[r2SCAN] Cu4InTb in F-43m: mean atomic volume = 15.4 Å³ per atom
[r2SCAN+rVV10] AlI2Pd5 in I4/mmm: mean atomic volume = 20.3 Å³ per atom [lab value: volume 20.07 Å³/atom (diffraction)]
[HSE06] BiInTe2 in R-3m: mean atomic volume = 33.8 Å³ per atom
[r2SCAN] CrIrO4 in I41md: mean atomic volume = 10.1 Å³ per atom